DFT results

r2SCAN run on HfTiSi₄ (#22), substitutional Zr impurity at the Hf site (ZrHf), substitution level 1/6 finished: density of electronic states g(E) within roughly 0.4 eV on either side of the Fermi level = 0.314 states/eV per atom
PBEsol run on TaVNb₄N₆ (#189) finished: density of electronic states g(E) within roughly 0.4 eV on either side of the Fermi level = 0.134 states/eV per atom, mixing enthalpy with respect to P6̄2m TaNb₂N₃ and P6̄2m VNb₂N₃ = -1.003 meV/atom
PBE run on Pd4Au3Ag2In3 (Imm2) finished: density of electronic states g(E) within roughly 0.4 eV on either side of the Fermi level = 0.349 states/eV per atom
LAK run on molybdenum mononitride (MoN) (#194) finished: density of electronic states g(E) within roughly 0.4 eV on either side of the Fermi level = 0.399 states/eV per atom
r2SCAN run on Ti₂Ru₃Al₃ (#115), substitutional Pd impurity at the Ru site (PdRu) (next to 4 Al, 4 Ru and 4 Ti), substitution level 1/12 finished: density of electronic states g(E) within roughly 0.4 eV on either side of the Fermi level = 0.587 states/eV per atom
PBE run on Cr6CdGe (Pm-3) finished: density of electronic states g(E) within roughly 0.4 eV on either side of the Fermi level = 0.738 states/eV per atom
PBEsol run on cubic Laves phase Mg₂La, neutral La monovacancy (VLa), periodic cell with 24 atoms finished: density of electronic states g(E) within roughly 0.4 eV on either side of the Fermi level = 1.036 states/eV per atom
LDA run on TaNb2CN2 (C2), P substituting for C, under +2.4% of biaxial strain in the (100) plane (on the ordered crystal's own axes), 1 in 4 finished: density of electronic states g(E) within roughly 0.4 eV on either side of the Fermi level = 0.371 states/eV per atom
PBEsol run on RuNiAl₂ (#123), neutral Al monovacancy (VAl), periodic cell with 32 atoms finished: density of electronic states g(E) within roughly 0.4 eV on either side of the Fermi level = 0.479 states/eV per atom
PBE run on Sn5Ge3 (P-43m) (remark: doubtful) finished: density of electronic states g(E) within roughly 0.4 eV on either side of the Fermi level = 0.088 states/eV per atom
r2SCAN run on LaMnSi (P4/nmm) (remark: doubtful: it relaxed to a cell whose proportions differ from the given one's by over 8%) finished: density of electronic states g(E) within roughly 0.4 eV on either side of the Fermi level = 0.625 states/eV per atom, spin polarization ratio near the Fermi energy = -53.20 %, highest spin magnetic moment among all atomic sites = 2.490 μB; vs expt.: ordered moment 3.27 μB (powder, for Mn, 1.4 K, neutron diffraction)
PBEsol run on IrPt2Ni5Si8 (Pm), neutral Pt vacancy (next to 1 Ir, 2 Ni, 1 Pt and 6 Si), 32-atom cell finished: density of electronic states g(E) within roughly 0.4 eV on either side of the Fermi level = 0.278 states/eV per atom